Computed values

| Crystal | Space group | Case | Method | Result | experimental value |
|---|---|---|---|---|---|
| rhombohedral TaNbMo3Mn | R3m | - | MACE-MPA-0 (machine-learned potential) | shear modulus (VRH average) 66.77 GPa; polycrystalline Young's modulus (Hill) 179.4 GPa; elastic constant C11 316.3 GPa; elastic constant C12 165.0 GPa; elastic constant C13 125.2 GPa; elastic constant C33 270.3 GPa | - |
| trigonal SnSSe | P3m1 | on the lattice of GeSSe | PBE+D3(BJ) | shear modulus (VRH average) 33.25 GPa; polycrystalline Young's modulus (Hill) 86.62 GPa; elastic constant C11 183.3 GPa; elastic constant C12 63.08 GPa; elastic constant C13 35.22 GPa | - |
| trigonal Zr4In2CN | P-3m1 | - | PET-OMat-S (machine-learned potential) | shear modulus (VRH average) 68.31 GPa; polycrystalline Young's modulus (Hill) 171.0 GPa; elastic constant C11 211.0 GPa; elastic constant C12 76.36 GPa; elastic constant C13 62.70 GPa; elastic constant C33 209.2 GPa | - |
| cubic Fe | Fm-3m | - | EAM (force field) | shear modulus (VRH average) 28.67 GPa; polycrystalline Young's modulus (Hill) 78.59 GPa; elastic constant C11 105.5 GPa; elastic constant C12 98.75 GPa; elastic constant C44 80.00 GPa; ν_VRH 0.370 | Fe (Im-3m): shear modulus = 82 GPa (polycrystal, electrolytic), Young's modulus = 211.4 GPa (293 K, soft), Poisson's ratio = 0.291 (isotropic-solid value) |
| orthorhombic PtPdCo2 | Pmmm | - | EAM (force field) | shear modulus (VRH average) 66.18 GPa; polycrystalline Young's modulus (Hill) 180.6 GPa; ν_VRH 0.365; polycrystalline longitudinal elastic wave velocity v_l 4.809 km/s; isotropic aggregate V_S 2.220 km/s; Θ_D (elastic) 316.9 K | - |
| rhombohedral Na2Sn2O3 | R-3m | - | SevenNet-0 (machine-learned potential) | shear modulus (VRH average) 15.51 GPa; polycrystalline Young's modulus (Hill) 39.23 GPa; elastic constant C11 74.25 GPa; elastic constant C12 22.12 GPa; elastic constant C13 4.60 GPa; elastic constant C33 49.45 GPa | - |
| TiMoRu3Co3 | Pm | - | SevenNet-l3i5 (machine-learned potential) | shear modulus (VRH average) 54.32 GPa; polycrystalline Young's modulus (Hill) 151.6 GPa | - |
| hexagonal MnFe2Pt | P-6m2 | - | MACE-MPA-0 (machine-learned potential) | shear modulus (VRH average) 50.47 GPa; polycrystalline Young's modulus (Hill) 135.2 GPa; elastic constant C11 245.2 GPa; elastic constant C12 138.8 GPa; elastic constant C13 63.49 GPa; elastic constant C33 247.1 GPa | - |
| monoclinic RuNiGeSi | Pm | - | SevenNet-0 (machine-learned potential) | shear modulus (VRH average) 38.74 GPa; polycrystalline Young's modulus (Hill) 107.8 GPa; ν_VRH 0.392; polycrystalline longitudinal elastic wave velocity v_l 5.254 km/s; isotropic aggregate V_S 2.218 km/s; Θ_D (elastic) 311.8 K | - |
| tetragonal Ga2InPAs2 | I-4m2 | - | PET-OMat-S (machine-learned potential) | shear modulus (VRH average) 33.68 GPa; polycrystalline Young's modulus (Hill) 85.01 GPa; elastic constant C11 109.9 GPa; elastic constant C12 23.34 GPa; elastic constant C13 44.51 GPa; elastic constant C33 91.63 GPa | - |
| orthorhombic SnGeSi2O8 | Immm | - | MACE-MPA-0 (machine-learned potential) | shear modulus (VRH average) 138.5 GPa; polycrystalline Young's modulus (Hill) 346.8 GPa | - |
| cubic ordered Sn0.5Ge0.5 | F-43m | - | GFN1-xTB (tight binding) | shear modulus (VRH average) 22.37 GPa; polycrystalline Young's modulus (Hill) 60.20 GPa; elastic constant C11 86.12 GPa; elastic constant C12 54.31 GPa; elastic constant C44 28.12 GPa; ν_VRH 0.345 | - |
| tetragonal ordered Hf0.5Zr0.5O2 | I-4m2 | - | PBE | shear modulus (VRH average) 39.97 GPa; polycrystalline Young's modulus (Hill) 111.7 GPa; elastic constant C11 331.1 GPa; elastic constant C12 103.2 GPa; elastic constant C13 139.0 GPa | - |
| K4HI3 | P4/mmm | on the lattice of K4HBr3 | PBEsol | shear modulus (VRH average) 8.66 GPa; polycrystalline Young's modulus (Hill) 23.45 GPa; elastic constant C11 38.74 GPa; elastic constant C12 33.31 GPa; elastic constant C13 7.59 GPa | - |
| monoclinic TaWAl6 | C2/m | - | PET-MAD-S 1.6 (machine-learned potential) | shear modulus (VRH average) 100.5 GPa; polycrystalline Young's modulus (Hill) 243.7 GPa | - |
| rock-salt PbTe | Fm-3m | - | PET-MAD-S 1.6 (machine-learned potential) | shear modulus (VRH average) 20.13 GPa; polycrystalline Young's modulus (Hill) 51.47 GPa; elastic constant C11 105.0 GPa; elastic constant C12 5.57 GPa; elastic constant C44 9.83 GPa; ν_VRH 0.278 | shear modulus = 23.1 GPa, Young's modulus = 58 GPa, C11 = 107.2 GPa (302 K, ultrasonic pulse-echo), C12 = 7.7 GPa (single crystal, 298 K, adiabatic), C44 = 13 GPa (rock salt, 300 K), Poisson's ratio = 0.26 |